DFT results

Calculations on Pb3O4 (P42/mbc) with BEEF-vdW yield a lattice parameter along the a axis of 9.122 Å and a unit-cell edge length c of 6.819 Å. When it is measured, a = 8.815, c = 6.565 Å (minium). Calculations on spinel zinc thiochromite (Fd-3m) with r²SCAN yield a lattice parameter along the a axis of 10.002 Å. In the lab, it shows a = 9.986 Å (spinel). With AM05, we obtain for manganese distannide (MnSn2) (I4/mcm) a lattice parameter along the a axis of 6.491 Å and a unit-cell edge length c of 5.312 Å. In experiments on it, a = 6.644, c = 5.421 Å (157 K, diffraction). With HSEsol, we obtain for CeSn3 (Pm-3m) a lattice parameter along the a axis of 4.695 Å. In the lab, CeSn3 (Pm-3m) shows a = 4.721 Å (powder, graphical extrapolation to 293 K, X-ray diffraction). Calculations on defect chalcopyrite zinc thiogallate with LDA yield a lattice parameter along the a axis of 5.189 Å and a unit-cell edge length c of 10.225 Å. As measured, it has a = 5.274, c = 10.44 Å (defect chalcopyrite, 298 K, structure assignment uncertain). With HSE06, we obtain for Ba8Sn4S15 (Pca21) a lattice parameter along the a axis of 28.890 Å, a b-axis length of 8.640 Å and a unit-cell edge length c of 25.519 Å. Calculations on alpha-silver gallium oxide with PBE yield a lattice parameter along the a axis of 3.034 Å and a unit-cell edge length c of 18.780 Å. When AgGaO2 (R-3m) is measured, a = 2.989, c = 18.534 Å (3-layer polytype, powder). Calculations on lanthanum tetraboride (LaB4) (P4/mbm) with AM05 yield a lattice parameter along the a axis of 7.260 Å and a unit-cell edge length c of 4.147 Å. Measurements on it find a = 7.324, c = 4.181 Å (diffraction). With HSEsol, we obtain for CsInCl3 (I4/m) a lattice parameter along the a axis of 16.900 Å and a unit-cell edge length c of 10.974 Å. With BEEF-vdW, we obtain for cubic magnesium germanide a lattice parameter along the a axis of 6.438 Å. When it is measured, a = 6.38 Å (300 K). With PBE, we obtain for calcite-type gallium borate a lattice parameter along the a axis of 4.628 Å and a unit-cell edge length c of 14.437 Å. Experimentally, it has a = 4.571, c = 14.192 Å (single crystal, 293 K, single-crystal X-ray diffraction). Calculations on β-manganese(II) sulfide with HSE06 yield a lattice parameter along the a axis of 5.616 Å. As measured, it has a = 5.606 Å (β, B3). Calculations on nickelphosphide (trinickel phosphide) with r²SCAN0 yield a lattice parameter along the a axis of 8.912 Å and a unit-cell edge length c of 4.279 Å. Experiment gives Ni3P (I-4) a = 8.954, c = 4.386 Å (tI32). With r²SCAN, we obtain for trichromium silicide (Cr3Si) (Pm-3n) a lattice parameter along the a axis of 4.507 Å. Measurements on it find a = 4.56 Å (cubic). Calculations on triclinic copper(II) tungstate with r²SCAN+D4 yield a lattice parameter along the a axis of 4.689 Å, a b-axis length of 4.863 Å, a unit-cell edge length c of 5.841 Å, a unit-cell parameter α of 87.92 °, a unit-cell angle β of 82.61 ° and a lattice angle γ of 87.28 °. Experimentally, it has a = 4.71, b = 5.845, c = 4.888 Å (on the paper's own axes). Calculations on Bi12GeO20 (I23) with r²SCAN+D4 yield a lattice parameter along the a axis of 10.139 Å. In experiments on it, a = 10.143 Å (cubic, single crystal).